First-principles data

NaLi2Se9 (space group Imm2) | MACE-MPA-0 (machine-learned potential) (remark: without LO-TO splitting) | highest optical phonon frequency at Γ 232 cm⁻¹
AlGeTe3 (space group P-31m, trigonal) | optPBE-vdW | orientationally averaged effective hole mass (harmonic average) 0.347 m₀ | Hill-averaged shear modulus G_H 13.08 GPa | Young's modulus (Voigt–Reuss–Hill average) 33.19 GPa | second-order elastic constant C11 81.33 GPa | second-order elastic constant C12 24.12 GPa
Ga4P3Bi (space group R3m, rhombohedral) | AM05 (remark: doubtful: it includes the strain energy of another functional's geometry) | ΔE_f -0.20 eV/atom
gold copper gallium selenide (AuCuGa2Se4) (space group I-42m, tetragonal) | SOGGA | bulk modulus B 71 GPa
La4N2Te3 (space group C2/c) | r2SCAN+SOC (remark: doubtful) | orientationally averaged effective hole mass (harmonic average) 0.968 m₀
tin selenide (SnSe2) (space group R-3m, rhombohedral), at 1.5 GPa | r2SCAN+rVV10 | atomic volume 25.5 Å³/atom [measured: SnSe2 (P-3m1) at ambient pressure: volume = 25.74 Å³/atom (diffraction)]
MgNbGa2 (space group P4/mmm) | DFT-PBEsol | bulk modulus B 109 GPa
Pt-Pd-In compound PtPd2In3 (space group P4/mmm, tetragonal) | SG4 | ΔE_f -0.50 eV/atom
iron nickel boride (FeNi3B2) (space group Fmm2, orthorhombic) | AM05 (remark: not the ground state) | net magnetic moment μ 0.36 μB/atom
Ti6Nb2VZn3 (space group Cmmm) | DFT-PBEsol | atomic volume 15.6 Å³/atom
LuO2 (space group C2/m) | DFT-r2SCAN | unit-cell parameter a 6.761 Å | b-axis lattice constant 3.577 Å | c-axis lattice parameter 6.036 Å | density 9.466 g cm⁻³ | average nearest-neighbor distance ⟨d_NN⟩ 1.958 Å | average distance from Lu to its 7 nearest neighbors 2.276 Å
Zn3Cd2S2Se3 (space group R3m, rhombohedral) | SOGGA | ΔE_f -0.59 eV/atom